Calculations on AgAuCuSn (P3m1, No. 156) (-3% (0001) biaxial strain) with r2SCAN yield a mean atomic volume of 19 Å³ per atom.

Calculations on ordered Cd₀.₂₅Zn₀.₇₅S₀.₆₂₅Se₀.₃₇₅ (P3m1, No. 156) (+1% (112̄0) biaxial strain) with PBEsol yield a mean atomic volume of 22 Å³ per atom.

With PET-OMat-S+D3(BJ) (machine-learned potential), we obtain for ordered W₀.₂₅Mo₀.₇₅S₁.₅Se₀.₅ (Pm, No. 6) (+1% strain applied along the [010] axis) a mean atomic volume of 18 Å³ per atom.

Calculations on In3As2Sb (P3m1) with WC yield a mean atomic volume of 30 Å³ per atom.

Calculations on TlGaSeTe (Cm, No. 8) with PBEsol yield a mean atomic volume of 29 Å³ per atom.

Calculations on Sr₂TiN₂F₂ (I4/mmm, No. 139) with PBEsol yield a mean atomic volume of 15 Å³ per atom.

Calculations on In₄P₃N (P4̄3m, No. 215) with GFN1-xTB (tight binding) yield a mean atomic volume of 24 Å³ per atom.

With rev-vdW-DF2, we obtain for ordered PbS₀.₂₅Se₀.₇₅ (Pmm2, No. 25) a mean atomic volume of 29 Å³ per atom.

Calculations on AgCu₂Au (P3m1, No. 156) (+1.2% (101̄0) biaxial strain) with PBEsol yield a mean atomic volume of 15 Å³ per atom.

Measurements on Li8SnO6 (R-3) find a volume of 8.77 Å³/atom (diffraction). Calculations on Li₈SnO₆ (P6₃cm, No. 185) with r2SCAN yield a mean atomic volume of 10 Å³ per atom.

With r2SCAN, we obtain for Ru₃Rh (P6̄m2, No. 187) a mean atomic volume of 14 Å³ per atom.

With PBEsol, we obtain for Co3Pd (P-6m2) a mean atomic volume of 12 Å³ per atom.

Calculations on ordered WS₀.₅Se₁.₅ (C2/m, No. 12) with PET-OMat-S+D3(BJ) (machine-learned potential) yield a mean atomic volume of 19 Å³ per atom.

Calculations on BaMoS4 (I41/a) with AM05 yield a mean atomic volume of 28 Å³ per atom.

With PBE, we obtain for ordered Ge₀.₅Si₀.₅O₂ (P3̄m1, No. 164) (6 GPa) a mean atomic volume of 18 Å³ per atom.

Calculations on ZrGe₂Si₃N₈ (C2, No. 5) with r2SCAN yield a mean atomic volume of 11 Å³ per atom.

With MACE-MPA-0 (machine-learned potential), we obtain for CoNi₃Si₈ (Cmmm, No. 65) (+1% (001) biaxial strain) a mean atomic volume of 13 Å³ per atom.

With PBEsol, we obtain for ordered Ga₀.₅Al₀.₅As (P4̄m2, No. 115) a mean atomic volume of 23 Å³ per atom.

With PET-OMat-S (machine-learned potential), we obtain for HfCoNiSi₂ (I4̄m2, No. 119) a mean atomic volume of 13 Å³ per atom.

With PBEsol, we obtain for InSc₂N₃ (I4/mmm, No. 139) a mean atomic volume of 12 Å³ per atom.

With PET-OMat-S (machine-learned potential), we obtain for YInGaAs₃ (C2/m, No. 12) a mean atomic volume of 23 Å³ per atom.

With PBEsol, we obtain for NaBiZr₂O₆ (P4/mmm, No. 123) a mean atomic volume of 14 Å³ per atom.

With GFN1-xTB (tight binding), we obtain for ordered Si₀.₅Ge₀.₅ (Ama2, No. 40) (-1.6% strain applied along the [100] axis) a mean atomic volume of 23 Å³ per atom.

Calculations on WSTe (Pm) with PBE+D3(BJ) yield a mean atomic volume of 21 Å³ per atom.